First-principles data

Formula	Symmetry	Case	Method	Remark	Result	lab value
In2PbC	P6_3/mmc, No. 194	-	r2SCAN+SOC	-	E_f 0.58 eV atom⁻¹	-
PdSe	P6_3/mmc, No. 194	-	DFT (PBEsol)	-	calculated electronic band gap 0.00 eV	PdSe (P42/m): band gap = 0.2 eV (thermal gap)
C26H12Se8	P-1, No. 2	on the lattice of C26H12S8	rVV10	-	hole effective mass (harmonic mean over directions) 0.794 m0	-
MoCr2C	Cmcm, No. 63	-1.5% uniaxial strain along [100]	r2SCAN meta-GGA	-	maximum first-shell Mo–neighbour separation r_max 2.886 Å; mean transverse normal strain 0.531 %	-
tetragonal CHN	I4mm, No. 107	-	rev-vdW-DF2	-	volume 12.9 Å³/atom	-
beta-Ta2N	-	-	r2SCAN meta-GGA	-	length of lattice vector a 5.290 Å; c-axis lattice parameter 4.932 Å; density 15.66 g/cc; ⟨dNN⟩ 2.146 Å; distance from nitrogen to the closest atom in its first coordination shell 2.142 Å; maximum first-shell N–neighbour separation r_max 2.161 Å	a = 5.285, c = 4.919 Å; Ta2N (P63/mmc): density = 15.6 g/cm³ (300 K, bulk material)
Ag3In4Sn	P4mm, No. 99	-	r2SCAN meta-GGA	-	volume 22.1 Å³/atom	-
K2AuI3Br2	P-1	-	r2SCAN meta-GGA	-	length of lattice vector a 6.698 Å; b-axis lattice constant 7.174 Å; c-axis lattice parameter 7.665 Å; density 4.368 g/cc; ⟨dNN⟩ 2.895 Å	-
AgScF4	P4/mmm, No. 123	-	PET-MAD-S 1.6+D3(BJ) (machine-learned potential)	-	volume 12.4 Å³/atom	-
Sr2GeO4	I4/mmm, No. 139	-	DFT (PBEsol)	-	optical transition energy (median) 9.200 eV	-
Ga5P3As2	C2, No. 5	+3.38% shear strain between [010] and [001]	M05-2X	doubtful: the k-points may have missed a band edge, or a crossing of bands	calculated electronic band gap 3.86 eV	unstrained GaAs0.4P0.6 (alloy, F-43m): band gap = 2.1 eV (300 K)
Nb3Co4Ge4	Immm	-	DFT (PBEsol)	-	elastic Debye temperature θD 460.5 K	-
C12H10Cl2HgN2O4	P-1, No. 2	at 1 GPa	r2SCAN+D3(BJ)-ATM	doubtful	hole effective mass (harmonic mean over directions) 1.857 m0	-
rock-salt RbF	Fm-3m	+1% uniaxial strain along [001]	DFT (PBEsol)	-	effective mass of electrons 0.47 m0	-
C4H5NO3	P212121	at 1 GPa	HSE06+D3	-	volume 8.7 Å³/atom	C4H5NO3 (P212121) at ambient pressure: volume = 9.41 Å³/atom (133 K, diffraction)
CaLa3Pd2Si2	P1, No. 1	-	SevenNet-l3i5 (machine-learned potential)	-	E_f -0.76 eV atom⁻¹	-
Be3Hg3SeTe5	P3m1, No. 156	+2% uniaxial strain along [0001]	PET-OMAD-S (machine-learned potential)	-	E_strained − E_unstrained 3.085 meV per atom; uniaxial stress σ (positive in tension) 1.833 GPa	-
InB2As3	P6_3/m, No. 176	-	HSE06 hybrid DFT	doubtful: it includes the strain energy of another functional's geometry	E_f 0.37 eV atom⁻¹	-
Sc3CoGa3Ge2	P-62m, No. 189	-	MACE-MPA-0 (machine-learned potential)	without LO-TO splitting	maximum zone-center phonon frequency (no LO-TO splitting) 230 cm-1	-
C13H11Br2N2Sb	Cm, No. 8	+1.6% biaxial strain in the (001) plane	HSE06 hybrid DFT	-	volume 15.1 Å³/atom	unstrained C13H11Br2N2Sb (Cm): volume = 12.23 Å³/atom (120 K, diffraction)
CsCl-type SrO	-	at 15 GPa	PBEsol+D3	-	calculated electronic band gap 2.49 eV	SrO (Fm-3m) at ambient pressure: band gap = 5.7 eV
Co2Pd2GeSi	P4mm	-	TM	-	magnetization M 0.31 Bohr magnetons per atom	-
Mn4Fe2GaSn	Pmmm, No. 47	-	r2SCAN meta-GGA	-	magnetization M 1.98 Bohr magnetons per atom	-
Ge2ZrF8	C2/m	+0.5% uniaxial strain along [010]	r2SCAN+rVV10	-	volume 14.9 Å³/atom	-